Computed values

| Compound | Symmetry | System | Theory | Remark | Bulk modulus [GPa] | expt. |
|---|---|---|---|---|---|---|
| MgZnHf2O6 | R3 | - | MACE-MPA-0 (machine-learned potential) | - | 149 | - |
| BP | P63/mmc | - | r2SCAN+rVV10 | - | 73 | BP (F-43m): bulk modulus 172 GPa |
| L12 AuCu3 | Pm-3m | - | revPBE | - | 147 | bulk modulus 152 GPa |
| ordered Mg$_{0.5}$Zn$_{0.5}$Se | P3m1, #156 | - | PBEsol | - | 55 | - |
| VNiSi | F-43m | - | PBEsol | - | 184 | - |
| GaSc$_{2}$N$_{3}$ | I4/mmm, #139 | - | PET-OMat-S (machine-learned potential) | - | 189 | - |
| V$_{6}$PN$_{2}$ | P312, #149 | - | PET-OMAD-S (machine-learned potential) | - | 222 | - |
| galena (PbS) | Fm-3m | - | PET-OMAD-S (machine-learned potential) | - | 53 | bulk modulus 59.3 GPa (galena, single crystal, 298 K, from single-crystal elastic constants) |
| Cs2HfI6 | Fm-3m | - | r2SCAN | - | 10 | - |
| Si7C | P-43m | - | r2SCAN | - | 113 | - |
| WZ InP | - | - | GFN1-xTB (tight binding) | - | 68 | InP (F-43m): bulk modulus 72.47 GPa |
| rock-salt SnS | Fm-3m | - | LDA | - | 66 | SnS (Pnma): bulk modulus 36.6 GPa (synchrotron powder XRD under pressure) |
| SnTi$_{3}$C$_{4}$ | P-43m, #215 | - | GFN1-xTB (tight binding) | - | 178 | - |
| W2MoO9 | Cmmm | - | PET-OMAD-S (machine-learned potential) | - | 173 | - |
| ordered Hf$_{0.5}$Zr$_{0.5}$N | P4/mmm, #123 | - | revPBE | - | 242 | - |
| ordered Ga$_{1.5}$In$_{0.5}$O$_{3}$ | R3, #146 | - | GFN1-xTB (tight binding) | - | 122 | - |
| ZrSSe | P3m1 | - | rev-vdW-DF2 | - | 36 | - |
| fluorite TiO$_{2}$ | Fm-3m, #225 | - | SevenNet-0 (machine-learned potential) | - | 264 | TiO2 (rutile, P42/mnm): bulk modulus 209 GPa (ultrasonic) |
| AlScLa$_{2}$O$_{6}$ | P4/mmm, #123 | - | LDA | - | 201 | - |
| TaNi$_{6}$GeSi | P-6, #174 | - | MACE-MPA-0 (machine-learned potential) | - | 185 | - |
| D022 Al$_{3}$Hf | - | - | r2SCAN | - | 116 | - |
| Pd$_{2}$SnLa | P4/mmm, #123 | - | r2SCAN | - | 92 | - |
| AuPS$_{4}$ | I-4, #82 | - | PET-OMAD-S (machine-learned potential) | doubtful: it relaxed to a cell whose proportions differ from the given one's by over 8% | 25 | - |
| Th | Fm-3m | started as I4/mmm | SevenNet-l3i5 (machine-learned potential) | - | 57 | bulk modulus 57.7 GPa (cubic, 298 K) |